Task: estimate the DFT (r2SCAN) result for Ag2HgSnF8 in P2/m.
Answer: enthalpy of formation -1.93 eV per atom

Task: estimate the DFT (r2SCAN) result for PtAg3 in Pm-3m, No. 221.
Answer: Fermi-level DOS projected onto Pt 5d orbitals (per eV per Pt atom) 0.23 and Fermi-level DOS projected onto Ag 4d orbitals (per eV per Ag atom) 0.063

Task: estimate the DFT (r2SCAN) result for MgPd14Al in P4/mmm, No. 123.
Answer: density of electronic states at ε_F 1.11 per eV per atom

Q: What does DFT (r2SCAN) give for UAu2Sn in I4/mmm?
A: The maximum sphere-projected spin moment is 2.48 μB.

Task: estimate the DFT (r2SCAN) result for GdCuPb in P63mc.
Answer: ρλ product along the least favorable axis 129 ×10⁻¹⁶ Ω m²

Task: estimate the hybrid DFT (HSE06) result for C4H7N5O2 in P2_1/c, No. 14.
Answer: calculated lowest direct bandgap 5.03 eV and calculated energy gap including spin-orbit interaction 5.02 eV

Task: estimate the DFT (r2SCAN) result for YAgAu in I4mm, No. 107.
Answer: Fermi-level DOS projected onto Y 4d orbitals (per eV per Y atom) 0.58, Fermi-level DOS projected onto Ag 4d orbitals (per eV per Ag atom) 0.019 and Fermi-level DOS projected onto Au 5d orbitals (per eV per Au atom) 0.036

Task: estimate the r²SCAN+U result for KNiInF6 in P-31c, No. 163.
Answer: average nickel spin moment with its induced spin polarisation included 2 μB

Task: estimate the DFT (r2SCAN) result for KAu in Pm-3m.
Answer: density of electronic states at ε_F 0.018 per eV per atom

Q: What does r²SCAN+rVV10 give for C10H9ClN4S in P-1, No. 2?
A: The sulfur 3p occupation number per atom is 4.4, the occupied S 3p band centre relative to the VBM is -1.62 eV, the chlorine 3p occupation number per atom is 5.0 and the occupied Cl 3p band centre relative to the VBM is -3.69 eV.

Task: estimate the DFT (r2SCAN) result for LaRh2Zn2B in P4/mmm, No. 123.
Answer: EFG tensor eigenvalue V_zz for Zn -4.75 ×10²¹ V/m², (V_xx − V_yy)/V_zz at the Zn site 0.00, unsigned quadrupole coupling constant (QCC) of Zn 14.0 MHz, highest Zn NQR frequency 4.21 MHz, EFG tensor eigenvalue V_zz for B 1.52 ×10²¹ V/m² and (V_xx − V_yy)/V_zz at the B site 0.00

Task: estimate the r²SCAN+rVV10 result for TlYbSe2 in R-3m.
Answer: thallium 6s occupation number per atom 1.8, occupied Tl 6s band centre relative to E_F -4.08 eV, thallium 6p occupation number per atom 1.0, ytterbium 5d occupation number per atom 1.9, ytterbium 4f occupation number per atom 13.4 and occupied Yb 4f band centre relative to E_F -1.38 eV

Q: What does DFT (r2SCAN) give for SrLaMgNbO6 in I-4?
A: The energy offset between the first and second valence bands is 0.00 eV.

Q: What does r²SCAN+rVV10 give for Sc3Bi2 in P4/m, No. 83?
A: The scandium 3d occupation number per atom is 1.9, the occupied Sc 3d band centre relative to E_F is -1.75 eV, the bismuth 6s occupation number per atom is 1.7, the occupied Bi 6s band centre relative to E_F is -11.49 eV, the bismuth 6p occupation number per atom is 4.0 and the occupied Bi 6p band centre relative to E_F is -3.05 eV.

Task: estimate the r²SCAN+U result for Gd2V2O7 in Fd-3m, No. 227.
Answer: oxygen 2p occupation number per atom 4.9 and occupied O 2p band centre relative to the VBM -3.56 eV

Task: estimate the DFT (r2SCAN) result for CsV2AsO8 in P-3, No. 147.
Answer: arsenic 4p occupation number per atom 1.1, occupied As 4p band centre relative to the VBM -5.60 eV, oxygen 2p occupation number per atom 4.8 and occupied O 2p band centre relative to the VBM -2.08 eV

Q: What does r²SCAN+rVV10 give for W3MoSe2S6 in P-6m2, No. 187?
A: The EFG tensor eigenvalue V_zz for Mo is -8.15 ×10²¹ V/m², the (V_xx − V_yy)/V_zz at the Mo site is 0.00, the unsigned quadrupole coupling constant (QCC) of Mo is 4.33 MHz, the highest Mo NQR frequency is 1.30 MHz, the EFG tensor eigenvalue V_zz for Se is -6.80 ×10²¹ V/m² and the (V_xx − V_yy)/V_zz at the Se site is 0.00.

Task: estimate the DFT (r2SCAN) result for SnP4O11 in Cmce, No. 64.
Answer: energy above the hull (EAH) 25 meV per atom, cohesive energy 5.12 eV per atom, ρ 2.80 g cm⁻³ and DFT+SOC formation energy -2.113 eV per atom

Task: estimate the r²SCAN shifted to the HSE06 gap result for bixbyite-type Pm2O3.
Answer: direct absorption edge (α = 10 μm⁻¹) 5.85 eV, direct contribution to the absorption coefficient at 589 nm 0.00 per μm and η_max of an ideal 0.5 μm thick solar cell (direct transitions only) 0.0 %

Q: What does DFT (r2SCAN) give for TiZn2Al in P4/mmm, No. 123?
A: The unsigned quadrupole coupling constant (QCC) of Zn is 12.9 MHz, the highest Zn NQR frequency is 3.82 MHz, the EFG tensor eigenvalue V_zz for Al is 2.66 ×10²¹ V/m², the (V_xx − V_yy)/V_zz at the Al site is 0.00, the unsigned quadrupole coupling constant (QCC) of Al is 9.42 MHz and the highest Al NQR frequency is 2.83 MHz.

Task: estimate the r²SCAN + spin-orbit coupling result for CaHf(AsO4)2 in C2/m, No. 12.
Answer: SOC-induced valence-band spin splitting 0.00 meV, spin-splitting parameter α of the valence band 0.00 eV Å, conduction-electron spin splitting 0.00 meV and k-linear conduction-band spin-splitting coefficient 0.00 eV Å

Q: What does DFT (r2SCAN) give for NaCdAs in Pnma, No. 62?
A: The cell volume per atom is 22.6 Å³ per atom.
Experiment gives it a volume of 22.71 Å³/atom (diffraction).

Q: What does DFT (r2SCAN) give for Hf6FeGa2 in P-62m?
A: The maximum sphere-projected spin moment is 1.31 μB.

Task: estimate the DFT (r2SCAN) result for zircon-type CeSiO4.
Answer: bulk modulus B_0 168 GPa
In the lab, it shows a bulk modulus of 171 GPa (zircon, powder, 300 K, high-pressure synchrotron XRD).